1. InGa₂Sb₃ (P3m1, no. 156): r2SCAN meta-GGA volume 31 Å³ per atom
2. GeSi4C4Sn (P3m1): PET-MAD-S 1.6 (machine-learned potential) volume 13 Å³ per atom
3. InAlP₂ (P4̄m2, no. 115), -0.5% biaxial strain in the (001) plane: PW91 calculated smallest direct gap 1.571 eV [experiment: Al0.5In0.5P (alloy, F-43m): smallest direct gap = 2.69 eV (film, 5 K)]
4. AlP (P6̄m2, no. 187): GFN1-xTB (tight binding) energy relative to the wurtzite structure 324.1 meV/atom
5. NbWAsP₃ (Cm, no. 8), at 8 GPa: revPBE density of states within about 0.2 eV of the Fermi level 0.374 states/eV per atom
6. RhAl (R3̄m, no. 166): GGA-PBEsol volume 14 Å³ per atom
7. Ga4SeS3, sheet: GGA-PBEsol (remark: doubtful) electron affinity 3.8 eV
8. CdZnSe₂ (Cm, no. 8), -1.6% biaxial strain in the (001) plane: PET-OMat-S (machine-learned potential) volume 26 Å³ per atom
9. ScBi2AlO6 (R-3): MACE-MPA-0 (machine-learned potential) elastic constant C44 51.26 GPa, Poisson's ratio (Hill average) 0.231, longitudinal speed of sound in a polycrystal 4.946 km/s, transverse speed of sound in a polycrystal 2.925 km/s, elastic Debye temperature 412.8 K
10. BaSrTi₂O₆ (Fm3̄m, no. 225), -1.5% biaxial strain in the (001) plane: GGA-PBE density 5.575 g/cm³, mean distance to the nearest neighbour 2.135 Å, shortest distance from Sr to its first shell of neighbours 2.775 Å, longest distance from Sr to its first shell of neighbours 2.812 Å, strain normal to the (001) plane 1.095 %
11. Ge3CO8 (C2): RPBE calculated band gap 3.6 eV
12. MgCd₃S₂Se₂ (P3m1, no. 156): PET-OMAD-S (machine-learned potential) bulk modulus 54 GPa
13. Ba₂ZrTiO₆ (Pmm2, no. 25): GGA-PBE longest distance from Ti to its first shell of neighbours 2.077 Å
14. MnCoPd (I4mm, no. 107): MACE-MPA-0 (machine-learned potential) (remark: doubtful: it relaxed to a cell whose proportions differ from the given one's by over 8%; without LO-TO splitting) highest zone-center phonon frequency 205 cm⁻¹
15. SrFeRu2O6 (Fm-3m): GGA-PBE (remark: doubtful) formation energy -0.8 eV per atom
16. LaRhGe₃ (I4mm, no. 107), +2.4% biaxial strain in the (110) plane, other dimensions held: AM05 density of states within about 0.2 eV of the Fermi level 0.333 states/eV per atom
17. 1T-HfSe2 (P-3m1): r2SCAN+rVV10 calculated smallest direct gap 1.767 eV [experiment: smallest direct gap = 2.02 eV (1T, reflectivity)]
18. Hf₃Nb₃Al₂C₄ (P3m1, no. 156): r2SCAN meta-GGA density 8.884 g/cm³, mean distance to the nearest neighbour 2.332 Å, lattice constant a 3.214 Å, lattice constant c 19.14 Å, mean distance from the Hf site to its first shell of neighbours 2.263 Å
19. A-type Nd₂O₃, +1.5% biaxial strain in the (0001) plane: GGA-PBEsol lattice constant a 3.809 Å, lattice constant c 5.869 Å, density 7.575 g/cm³, mean distance to the nearest neighbour 2.357 Å, shortest distance from O to its first shell of neighbours 2.289 Å, longest distance from O to its first shell of neighbours 2.627 Å [experiment: unstrained Nd2O3 (La2O3 type (D5_2), P-3m1): a = 3.84, c = 6.01 Å (high-temperature form); unstrained Nd2O3 (P-3m1): density = 7.24 g/cm³]
20. Fe₂Co₃Au₃ (P4mm, no. 99): PET-OMat-S (machine-learned potential) shear modulus (Hill average) 48.53 GPa, Young's modulus (Hill average) 131.5 GPa, elastic constant C11 201.9 GPa, elastic constant C12 127.8 GPa, elastic constant C13 131.6 GPa, elastic constant C33 175.2 GPa
21. NaAg₃Li₄S₄ (P4̄3m, no. 215), +2% biaxial strain in the (001) plane, other dimensions held: HSEsol calculated smallest direct gap 1.916 eV
22. Fe₃Ni₄ (C2/m, no. 12), -2% biaxial strain in the (100) plane: GGA-PBE net magnetic moment 1.5 μB per atom
23. MgTiAgTl (F4̄3m, no. 216): GGA-PBEsol lowest optical phonon at the zone centre (negative if imaginary) 95.60 cm⁻¹
24. AgTe₂Se (I4/mmm, no. 139), -4.5% uniaxial strain along [001], other dimensions held: WC density of states within about 0.2 eV of the Fermi level 0.496 states/eV per atom, mean Fermi velocity 7.350 10⁵ m/s, uniaxial stress, positive in tension -7.005 GPa